First-principles data

PET-OMAD-S (machine-learned potential) gives hexagonal BiCd<sub>2</sub> (P6/mmm, no. 191) (remark: without LO-TO splitting) a top zone-centre optical mode of 126 cm⁻¹.

DFT (PBEsol) predicts that tetragonal AsKNa<sub>2</sub>O<sub>4</sub> (I-42m, no. 121) (remark: without LO-TO splitting) has a top zone-centre optical mode of 770 cm⁻¹.

DFT (PBE) gives rhombohedral Cl<sub>12</sub>Cs<sub>4</sub>GeHf (R-3m, no. 166) (remark: without LO-TO splitting) a top zone-centre optical mode of 315 cm⁻¹.

DFT (PBE) predicts that hexagonal Au<sub>2</sub>Sr (P6/mmm, no. 191) (-1% equibiaxial strain in (0001)) (remark: without LO-TO splitting) has a top zone-centre optical mode of 123 cm⁻¹.

SevenNet-l3i5 (machine-learned potential) predicts that orthorhombic BInN<sub>4</sub>Sc<sub>2</sub> (Cmmm, no. 65) (remark: without LO-TO splitting) has a top zone-centre optical mode of 633 cm⁻¹.

r2SCAN meta-GGA predicts that trigonal Ge<sub>2</sub>Si<sub>3</sub>Sn (P3m1, no. 156) (remark: without LO-TO splitting) has a top zone-centre optical mode of 471 cm⁻¹.

MACE-MPA-0 (machine-learned potential) gives YLuAl2O6 (P-3m1) (remark: without LO-TO splitting) a top zone-centre optical mode of 824 cm⁻¹.

LDA+U predicts that cubic rubidium trifluorozincate (remark: without LO-TO splitting) has a top zone-centre optical mode of 406 cm⁻¹.

rev-vdW-DF2 gives orthorhombic boron nitride (Fmm2, no. 42) (under an applied pressure of 4 GPa) (remark: without LO-TO splitting) a top zone-centre optical mode of 1361 cm⁻¹. Experiment gives BN (hexagonal, P63/mmc) at ambient pressure a highest zone-centre phonon of 1370 cm⁻¹ (Lorentz oscillator parameters from literature infrared data).

PBEsol+D3(BJ) predicts that antifluorite dilithium telluride (Fm-3m, no. 225) (+1.5% [001] uniaxial strain) (remark: without LO-TO splitting) has a top zone-centre optical mode of 353 cm⁻¹.

DFT (PBE) predicts that LiNbO3-type magnesium metasilicate (+1.5% [0001] uniaxial strain) (remark: without LO-TO splitting) has a top zone-centre optical mode of 797 cm⁻¹. In experiments on unstrained MgSiO3 (R-3), the highest zone-centre phonon is 802 cm⁻¹ (powder, 293 K, Raman spectroscopy).

DFT (PBEsol) predicts that CuAu-ordered Ga<sub>0.5</sub>In<sub>0.5</sub>P (remark: without LO-TO splitting) has a top zone-centre optical mode of 337 cm⁻¹. Experimentally, Ga0.5In0.5P (alloy, F-43m) has a highest zone-centre phonon of 372 cm⁻¹ (infrared transmission).

vdW-DF2 gives tetragonal Al<sub>3</sub>AsP<sub>2</sub> (I-4m2, no. 119) (remark: without LO-TO splitting) a top zone-centre optical mode of 419 cm⁻¹.

DFT (PBE) predicts that tetragonal ordered CsBr<sub>0.5</sub>I<sub>0.5</sub> (P4/mmm, no. 123) (remark: without LO-TO splitting) has a top zone-centre optical mode of 70 cm⁻¹.

DFT (PBE) predicts that NbV (Pm-3m) (remark: without LO-TO splitting) has a top zone-centre optical mode of 233 cm⁻¹.

DFT (PBEsol) predicts that RbSnF3 (Pm-3m) (remark: without LO-TO splitting) has a top zone-centre optical mode of 119 cm⁻¹.

DFT (PBEsol) gives a sheet of antimony(III) iodide (biaxially strained in plane by +0.8%) (remark: without LO-TO splitting) a top zone-centre optical mode of 179 cm⁻¹.

PBE+D3(BJ) gives NaCl-type lanthanum monophosphide (ε<sub>biax</sub> = +3% in the (001) plane, all other strains zero) (remark: without LO-TO splitting) a top zone-centre optical mode of 193 cm⁻¹.

PET-MAD-S 1.6 (machine-learned potential) predicts that LiSr2InSb2 (Pmn21) (remark: without LO-TO splitting) has a top zone-centre optical mode of 308 cm⁻¹.

Stillinger-Weber (force field) predicts that wurtzite cadmium(II) selenide (+3% [11-20] uniaxial strain, lateral dimensions fixed) (remark: without LO-TO splitting) has a top zone-centre optical mode of 254 cm⁻¹.

MACE-MPA-0+D3(BJ) (machine-learned potential) predicts that trigonal ordered Cd<sub>0.5</sub>Hg<sub>0.5</sub>Te (P3m1, no. 156) (under an applied pressure of 4 GPa) (remark: without LO-TO splitting) has a top zone-centre optical mode of 162 cm⁻¹.

PBE+D3(BJ) gives trigonal ordered W<sub>0.5</sub>Mo<sub>0.5</sub>S<sub>0.75</sub>Se<sub>1.25</sub> (P3m1, no. 156) (remark: without LO-TO splitting) a top zone-centre optical mode of 436 cm⁻¹.

MACE-MPA-0 (machine-learned potential) predicts that trigonal HfN<sub>2</sub>Nb (P3m1, no. 156) (remark: doubtful: it relaxed to a cell whose proportions differ from the given one's by over 8%; without LO-TO splitting) has a top zone-centre optical mode of 469 cm⁻¹.

MACE-MPA-0 (machine-learned potential) gives orthorhombic Co<sub>2</sub>Ni<sub>3</sub>Pt<sub>3</sub> (Pmmm, no. 47) (remark: without LO-TO splitting) a top zone-centre optical mode of 226 cm⁻¹.